Calculated properties

1. CuAl in Pm-3m: EAM (force field) volume 14 Å³/atom; vs experimental value: CuAl (C2/m): volume 14.03 Å³/atom (diffraction)
2. α-Zr2N2S, biaxially strained by +1.5% in the (0001) plane: r2SCAN volume 15 Å³/atom; vs experimental value: unstrained Zr2N2S (P-3m1): volume 14.43 Å³/atom (diffraction)
3. KTO in Pm-3m, biaxially strained by +2.4% in the (001) plane: r2SCAN volume 13 Å³/atom; vs experimental value: unstrained KTaO3 (Pm-3m): volume 12.69 Å³/atom (298 K, diffraction)
4. B2 MgY in Pm-3m, +2.4% uniaxial strain along [110]: CHGNet 0.3.0 (machine-learned potential) volume 28 Å³/atom; vs experimental value: unstrained MgY (Pm-3m): volume 27.20 Å³/atom (diffraction)
5. 3C-silicon carbide in F-43m: PBE+D3 (remark: doubtful) volume 10 Å³/atom; vs experimental value: volume 10.35 Å³/atom (diffraction)
6. PbF2 in Fm-3m: RPBE volume 19 Å³/atom; vs experimental value: volume 17.38 Å³/atom (diffraction)
7. cristobalite-type boron phosphate in I-4: MACE-MPA-0 (machine-learned potential) volume 11 Å³/atom; vs experimental value: volume 10.38 Å³/atom (diffraction)
8. thallium bismuth sulfide in R-3m: LDA volume 25 Å³/atom; vs experimental value: volume 26.59 Å³/atom (295 K, diffraction)